Simulation summary

According to PBE+U, A-site-ordered perovskite Cu3Mn4ThO12 has a volume of 10.4 Å³/atom. When Cu3Mn4ThO12 (Im-3) is measured, the volume is 9.96 Å³/atom (diffraction).
According to DFT-r2SCAN, hexagonal Ba2MgF6 in #186 has a volume of 14.5 Å³/atom.
At the r2SCAN0 level, NaCaY2F9 in P63 shows a volume of 12.3 Å³/atom.
At the DFT-PBE level, cubic CaZn3Mn4O12 in #204 shows a volume of 9.8 Å³/atom.
According to r2SCAN+rVV10, tetragonal Ba2ZnF6 in #139 has a volume of 14.8 Å³/atom.
At the DFT-PBE level, orthorhombic TaCoB2 in #62 shows a volume of 9.6 Å³/atom.
According to DFT-r2SCAN, U3PN4 in R-3m has a volume of 15.0 Å³/atom.
According to r2SCAN+rVV10, Cs2Mg(TeO3)2 in R-3m has a volume of 18.6 Å³/atom.